DFT results

| Compound | Space group | Case | measured | Functional | Result |
|---|---|---|---|---|---|
| rhombohedral Sb2Se3 | R-3m | - | - | PBE+D3(BJ) | elastic constant C44 31.18 GPa; Poisson's ratio (Hill average) 0.235 |
| Mo2Nb2CAs3 | P3m1 | - | - | PET-MAD-S 1.6 (machine-learned potential) | elastic constant C44 158.6 GPa |
| HgCdS2 | P3m1 | with the lattice vectors of CdHgSe2 | - | PET-OMat-S+D3(BJ) (machine-learned potential) | elastic constant C44 15.13 GPa; Poisson's ratio (Hill average) 0.251; longitudinal speed of sound in a polycrystal 3.095 km/s; transverse speed of sound in a polycrystal 1.785 km/s; elastic Debye temperature 191.8 K |
| cubic HfO2 | Fm-3m | - | HfO2 (P21/c): Debye temperature 484 K (polycrystal, from elastic constants, from sonic-resonance elastic moduli); HfO2 (phase not stated): Poisson's ratio 0.25 (bulk value) | DFT (r2SCAN) | elastic constant C44 75.14 GPa; Poisson's ratio (Hill average) 0.305; longitudinal speed of sound in a polycrystal 6.366 km/s; transverse speed of sound in a polycrystal 3.372 km/s; elastic Debye temperature 510.4 K |
| Cu5Ta | R-3c | - | - | MACE-MPA-0 (machine-learned potential) | elastic constant C44 30.57 GPa; Poisson's ratio (Hill average) 0.378; longitudinal speed of sound in a polycrystal 4.482 km/s; transverse speed of sound in a polycrystal 1.984 km/s; elastic Debye temperature 282.9 K |
| In2GaP3 | I-4m2 | - | - | PET-OMat-S (machine-learned potential) | elastic constant C44 46.82 GPa; Poisson's ratio (Hill average) 0.262; Vickers hardness (empirical estimate) 5.367 GPa; longitudinal speed of sound in a polycrystal 4.987 km/s; transverse speed of sound in a polycrystal 2.832 km/s; elastic Debye temperature 322.7 K |
| Co3TaTi2 | P4/mmm | - | - | SevenNet-l3i5 (machine-learned potential) | elastic constant C44 17.46 GPa |
| Pb2CGe | P3m1 | - | - | MACE-MPA-0 (machine-learned potential) | elastic constant C44 17.01 GPa |
| Al6Zr3Hf3C10 | P-3m1 | - | - | PET-OMAD-S (machine-learned potential) | elastic constant C44 167.8 GPa; Poisson's ratio (Hill average) 0.198; longitudinal speed of sound in a polycrystal 7.521 km/s; transverse speed of sound in a polycrystal 4.614 km/s; elastic Debye temperature 664.5 K |
| WNb3Mo2C3 | P3m1 | - | - | PET-OMat-S (machine-learned potential) | elastic constant C44 90.42 GPa; Poisson's ratio (Hill average) 0.292; longitudinal speed of sound in a polycrystal 6.438 km/s; transverse speed of sound in a polycrystal 3.487 km/s; elastic Debye temperature 487.7 K |
| NiCoFe2 | R-3m | - | - | SevenNet-0 (machine-learned potential) | elastic constant C44 37.94 GPa; Poisson's ratio (Hill average) 0.359; longitudinal speed of sound in a polycrystal 5.224 km/s; transverse speed of sound in a polycrystal 2.447 km/s; elastic Debye temperature 365.5 K |
| Sc2BaSi2O8 | P-3 | - | - | SevenNet-l3i5 (machine-learned potential) | elastic constant C44 19.40 GPa; Poisson's ratio (Hill average) 0.340; longitudinal speed of sound in a polycrystal 5.571 km/s; transverse speed of sound in a polycrystal 2.745 km/s; elastic Debye temperature 356.3 K |